DFT results

Crystal  Symmetry  observed  Method  Formation energy [eV/atom]
NaAlH₄ (sodium alanate)  I4₁/a  formation enthalpy -0.1995 eV/atom (298 K)  HSE  -0.17
Ni2HfSi  P63/mmc  -  r²SCAN  -0.76
Mg1 Se5 Zn4  P3m1  -  HSE  -0.97
PtGe15Te8Se8  P1  -  r²SCANh  -0.07
Br24 Cl12 Cs12 Ge1 Pb11  P1  -  r²SCAN  -1.56
Al1 Li1 O4 Ti1  Imma  -  r²SCAN  -3.11
Ag1 Cd8 Hg3 Se12  P1  -  r²SCANh  -0.58
Ag3 Ca3 F18 La2 V1  Pm  -  r²SCAN  -3.44
Bi3 Cl2 O4 Tl1  P4/mmm  -  r²SCAN+rVV10  -1.38
B1 Pt3  P6/mmm  -  r²SCAN  -0.06
L21 Ni₂MnGa  -  formation enthalpy -119 kJ/mol (give or take 0.04, by high-temperature direct reaction calorimetry)  r²SCAN+rVV10  -0.39
Fe1 Rh4 Si2  Pnma  -  r²SCAN  -0.58
Ru1 Ta4  I4/m  -  r²SCAN  -0.26
Ag1 F2 Li1  R-3m  -  r²SCAN  -2.14
NdZnGe  P63/mmc  -  r²SCAN  -0.80
Ag7PS6  P213  -  r²SCAN  -0.22
BeSe  P63/mmc  -  r²SCAN  -0.37
As2 Ca2 Mg2 O1  I4/mmm  -  r²SCAN+rVV10  -1.77
Ga1 Ni6 Pr12  Im-3  -  r²SCAN  -0.23
Nb2 O7 Ra2  Cmcm  -  HSE  -2.90
Al3 Fe2 Si1  Fd-3m  -  r²SCAN  -0.26
Ag6 Ca1 Cd6  Immm  -  r²SCAN+rVV10  -0.14
N1 Sb3 Zr5  P6₃/mcm  -  r²SCAN  -1.05
La1 O12 Y7  C2/c  -  r²SCAN+rVV10  -3.88